DFT results

RPBE gives Pd$_{3}$PtGe$_{2}$V$_{2}$ [Pm, no. 6] a magnetic moment per atom of 0.31 μ_B/atom.
DFT-PBE predicts that SnHf2SiO8 [Immm] (on the lattice of SnGe2SiO8) has a theoretical E$_{g}$^dir of 2.498 eV.
DFT-PBE gives cubic BaTiO$_{3}$ [Pm$\bar{3}$m, no. 221] an E$_{f}$ of -3.09 eV per atom. When BaTiO3 (P4mm) is measured, the formation enthalpy is -1659.8 kJ/mol, or -3.4405 eV/atom (298 K).
DFT-PBEsol gives ordered CoGe$_{0.5}$Si$_{0.5}$ [Pmn2$_{1}$, no. 31] a theoretical VBM–CBM gap of 0.00 eV.
MACE-MPA-0 (machine-learned potential) gives distorted inverse spinel LiCuVO$_{4}$ (biaxial ε$_{∥}$ = -1.5%, (010) plane) an average volume per atom of 10.5 A^3/atom. In experiments on unstrained LiCuVO4 (Imma), the volume is 10.26 Å³/atom (diffraction).
DFT-HSE06 predicts that MnTe2 [Pa-3] has a largest single-site spin moment (m$_{max}$) of 1.228 μB. Experiment gives it an ordered moment of 4.28 μB (for Mn, at 4 K).
DFT-PBE gives Pd$_{4}$Se [P$\bar{4}$2$_{1}$c, no. 114] ((001) in-plane biaxial strain of +1%, no out-of-plane cell relaxation) a density of states within about 0.2 eV of the Fermi energy of 0.491 states/eV per atom.
PBE+D3(BJ) predicts that α-HgI$_{2}$ ((001) in-plane biaxial strain of +2.4%, no out-of-plane cell relaxation) (remark: without LO-TO splitting) has a top zone-centre optical mode of 124 cm⁻¹. Experiment gives unstrained HgI2 (red, P42/nmc) a highest zone-centre phonon of 144 cm⁻¹ (single crystal, B1g mode; some weaker modes not observed, Raman).
WC gives HfW2NbC4 [Pmm2] an average volume per atom of 11.2 A^3/atom.
DFT-PBEsol gives ordered Si$_{0.5}$Sn$_{0.5}$ [I$\bar{4}$m2, no. 119] a density of states within about 0.2 eV of the Fermi energy of 0.419 states/eV per atom and a Fermi velocity averaged over the Fermi surface of 12.28 10⁵ m/s.
DFT-r2SCAN predicts that α-Ga$_{2}$O$_{3}$ (biaxial ε$_{∥}$ = -1.2%, (0001) plane) has a softest optical mode frequency at q = 0 (negative if unstable) of 161.2 cm⁻¹, an average high-frequency dielectric constant of 3.954, a n$_{∞}$ (orientational average) of 1.988 and a refractive index difference n$_{e}$ − n$_{o}$ of -0.013. Experiment gives Ga2O3 (R-3c) a refractive index of 2.01 (film, 269 nm, at 633 nm, spectroscopic ellipsometry). Experiment gives unstrained Ga2O3 (α, corundum, R-3c) an electronic permittivity of 3.69.
MACE-MPA-0 (machine-learned potential) gives InGaAl2Sb4 [Pm] a softest optical mode frequency at q = 0 (negative if unstable) of 40.97 cm⁻¹.
PBE+D3(BJ) gives TaTiSe4 [P-6m2] (remark: without LO-TO splitting) a top zone-centre optical mode of 312 cm⁻¹.
DFT-PBE predicts that CaZn$_{2}$ [P6/mmm, no. 191] (biaxial ε$_{∥}$ = -2%, (0001) plane) has a density of states within about 0.2 eV of the Fermi energy of 0.672 states/eV per atom, a Fermi velocity averaged over the Fermi surface of 6.304 10⁵ m/s and a mean in-plane stress σ$_{∥}$ (positive = tensile) of -1.199 GPa.
GFN1-xTB (tight binding) gives InAl2P3 [P3m1] an incompressibility of 69 GPa.
DFT-PBEsol gives TaWRh6 [P4/mmm] an E$_{f}$ of -0.44 eV per atom.